Computed values

DFT (PBEsol) predicts that the calcium aluminum fluoride Ca2AlF8 [C2/m] (+4.5% shear deformation between [100] and [010]) has a density of states within about 0.4 eV of the Fermi level of 1.069 states/eV per atom, an energy relative to the unstrained cell of 1.272 meV/atom and a shear stress of 0.719 GPa.
PET-MAD-S 1.6 (machine-learned potential) predicts that SnSi2 [Imm2] has a mean lattice thermal conductivity at 300 K of 45.00 W/(m K) and a mean lattice thermal conductivity at 300 K with a single isotope of each element of 51.49 W/(m K).
DFT-LDA predicts that Zr2SSe2Te [Pm] (+0.8% uniaxial strain along [001]) has a volume of 24.8 Å³ per atom.
DFT-LDA gives the calcium indium selenide CaIn2Se4 [I422] (remark: without LO-TO splitting) a highest zone-center phonon of 249 cm⁻¹.
PET-OMAD-S (machine-learned potential) predicts that the zinc iridium telluride ZnIr2Te4 [Fd-3m] has a formation energy of -0.20 eV per atom.
sX-LDA predicts that the potassium sodium thallium iodide K2NaTlI4 [P2/m] has a calculated smallest direct gap of 3.752 eV.
HSE06 hybrid DFT predicts that In2Ga5N7 [R3m] has a volume of 12.5 Å³ per atom.
HSE06 hybrid DFT gives the strontium zirconium titanium oxide Sr2ZrTiO6 [C2/m] (-0.8% (001) biaxial strain) a calculated band gap of 4.19 eV.
DFT-LDA gives the palladium copper germanide Pd3Cu2Ge [Cmmm] a density of states within about 0.2 eV of the Fermi level of 0.277 states/eV per atom.
DFT (PBEsol) gives Be2Sn2P3Sb [C2] (remark: without LO-TO splitting) a highest zone-center phonon of 578 cm⁻¹.
DFT (PBEsol) gives L12 NiAu3 a Drude plasma energy (mean over directions) of 5.933 eV and a resistivity times mean free path, ρλ (mean over directions) of 9.251 10⁻¹⁶ Ω m².
rVV10 gives the vanadium selenide V3Se2 [I4/mmm] (constrained to the V3Te2 lattice) a density of states within about 0.2 eV of the Fermi level of 0.831 states/eV per atom.
r²SCAN+SOC predicts that NbTa2VC2 [Pm] has a volume of 13.2 Å³ per atom.
PET-OMat-S+D3(BJ) (machine-learned potential) predicts that Al3Ga5TeSe7 [P3m1] has a bulk modulus of 30 GPa.
HSE06 hybrid DFT gives the gallium aluminum phosphide Ga3Al4P7 [I-4m2] (constrained to the Ga3Al4As7 lattice) a calculated smallest direct gap of 2.353 eV.
HSE06 hybrid DFT gives Pb3SnSe2Te2 [R3m] (remark: doubtful: it includes the strain energy of another functional's geometry) a formation energy of -0.48 eV per atom.
r2SCAN meta-GGA predicts that V2Pt3 [I4/mmm] has a bulk modulus of 258 GPa.
MACE-MPA-0 (machine-learned potential) predicts that CoSn4 intermetallic [Ccce] (constrained to the AuSn4 lattice) has a lowest optical phonon at the zone centre (negative if imaginary) of 23.99 cm⁻¹.
BLYP predicts that Sr2ScIn3O8 [Cm] has a calculated band gap of 2.36 eV.
rVV10 gives TiSeTe [P63mc] a formation energy of -0.86 eV per atom.
PBEsol+SOC gives nickel pyroarsenate (Ni2As2O7) [C2/m] (under 15 GPa pressure) a magnetic moment of 0.36 μB per atom.
HSE06 hybrid DFT gives BaCaPtO3 [C2/m] (on the lattice of BaSrPtO3) a calculated smallest direct gap of 2.267 eV.
CHGNet 0.3.0 (machine-learned potential) predicts that Cd3S2Se [Immm] (under 0.5 GPa pressure) (remark: without LO-TO splitting) has a highest zone-center phonon of 179 cm⁻¹.
HISS gives Hf2ZrS2Se4 [C2] a calculated smallest direct gap of 2.296 eV.
r²SCAN+D3(BJ) gives antimony selenobromide (SbSeBr) [Cmc21] a highest zone-centre vibration of the computed cell of 220.3 cm⁻¹.
EAM (force field) predicts that FeAu7 intermetallic [Fm-3m] (remark: not the ground state) has a longitudinal speed of sound in a polycrystal of 3.533 km/s, a transverse speed of sound in a polycrystal of 1.452 km/s and an elastic Debye temperature of 193.3 K.
optB88-vdW gives RhPt3 intermetallic [I4/mmm] a volume of 15.4 Å³ per atom.
DFT (PBEsol) gives Li [Im-3m] (-2.4% uniaxial strain along [001]) a volume of 20.3 Å³ per atom. Experimentally, unstrained Li (Im-3m) has a volume of 21.61 Å³/atom (293 K, diffraction).
GFN1-xTB (tight binding) predicts that Ge3Si2 [R-3m] (+4.5% biaxial strain in (0001), no Poisson relaxation) has an energy relative to the unstrained cell of 43.93 meV/atom and a mean in-plane stress, positive in tension of 5.700 GPa.
rev-vdW-DF2 gives NaCd2GaS4 [I-42m] a formation energy of -0.89 eV per atom.
r2SCAN meta-GGA predicts that CoPt7 intermetallic [I4/mmm] has a density of states within about 0.2 eV of the Fermi level of 1.011 states/eV per atom, a spin polarisation near the Fermi level of -4.97 % and a largest spin moment on one atom of 2.336 μB.
HSE06 hybrid DFT predicts that Si4C3Ge [Pmm2] (under 6 GPa pressure) (remark: doubtful: the cell isn't fully relaxed) has a calculated band gap of 0.00 eV.